DFT results

HfPdSi [F4̄3m] by HSE03 → calculated E_g 0.84 eV
AlInN₃Sc [P3m1] by GW (G₀W₀@PBE) → calculated E_g 2.81 eV
BN [Fmm2], biaxially strained by -1% in the (010) plane by LDA (VWN) → calculated E_g 3.31 eV [lab value: unstrained BN (h-BN, P63/mmc): band gap = 5.97 eV (approximate)]
Sr2Bi [I4/mmm] by revTPSS → calculated E_g 0.00 eV
monoclinic O₂Zr, under 3 GPa by HSE06@PBE → calculated E_g 5.68 eV [lab value: O2Zr (P21/c) at ambient pressure: band gap = 5.5 eV]
ordered Mo₀.₅W₀.₅Al₃ [P4/mmm] by DFT (PBE) → calculated E_g 0.00 eV
cubic Ca₂Si by GW (G₀W₀@PBE) → calculated E_g 1.08 eV [lab value: Ca2Si (Pnma): band gap = 0.9 eV (298 K, from conductivity slope or optical absorption edge, not stated which)]
SrMg2N2 [P-3m1] by HSE06+D3(BJ) → calculated E_g 2.96 eV
Mo [Im3̄m], +1.5% shear, axes [001] and [110] by WC → calculated E_g 0.00 eV [lab value: unstrained Mo (Im-3m): band gap = 0 eV (a metal, no gap)]
LiF [Fm-3m], +1.5% uniaxial strain along [001] by GW (G₀W₀@PBE) → calculated E_g 13.42 eV [lab value: unstrained LiF (Fm-3m): band gap = 13.6 eV (direct)]
NaCaAs [P4/nmm] by HSE06@PBE → calculated E_g 1.68 eV
W [Im-3m], -3% biaxial strain in the (001) plane, other dimensions held by DFT (PBEsol) → calculated E_g 0.00 eV [lab value: unstrained W (Im-3m): band gap = 0 eV (a metal, no gap)]
AuCu3-type In₃Y by AM05 → calculated E_g 0.00 eV [lab value: band gap = 0 eV (a metal, no gap)]
rhombohedral Al₄C₃ [R3̄m], under 12 GPa by HSE06 hybrid DFT → calculated E_g 2.18 eV [lab value: Al4C3 (R-3m) at ambient pressure: band gap = 2.3 eV (single crystal, optical absorption)]
N₂NaTa [R3̄m] by DFT-LDA → calculated E_g 1.21 eV
ordered In₀.₅Ga₀.₅N [R3m] by DFT (PBE) → calculated E_g 0.26 eV [lab value: In0.5Ga0.5N (alloy, wurtzite, P63mc): band gap = 1.75 eV (film, 295 K, optical absorption)]
cubic AlAs, under 1 GPa by GW (G₀W₀@PBE) → calculated E_g 2.01 eV [lab value: AlAs (F-43m) at ambient pressure: band gap = 2.16 eV (approximate)]
GeMgN₂ [P3m1], biaxially strained by +3% in the (0001) plane by HSE06 hybrid DFT → calculated E_g 1.03 eV [lab value: GeMgN2 (Pna21): band gap = 4.28 eV (film, optical transmittance)]
ordered AlP₀.₅Sb₀.₅ [P4̄m2], under 1 GPa by PBE0@PBE → calculated E_g 1.81 eV
ordered Ge₀.₅Si₀.₅C [P4̄m2], biaxially strained by +2% in the (100) plane by GW (G₀W₀@PBEsol) → calculated E_g 2.04 eV
N₃TiZr₂ [I4/mmm] by r2SCAN meta-GGA → calculated E_g 0.00 eV
wurtzite CdS by LDA (VWN) → calculated E_g 0.94 eV [lab value: band gap = 2.4 eV (bulk)]
antifluorite Li₂O by DFT (PBEsol) → calculated E_g 4.91 eV [lab value: band gap = 8.0 eV]
CaF2 [Fm-3m], +2% biaxial strain in the (111) plane by GW (G₀W₀@PBE) → calculated E_g 10.47 eV [lab value: unstrained CaF2 (Fm-3m): band gap = 11.6 eV]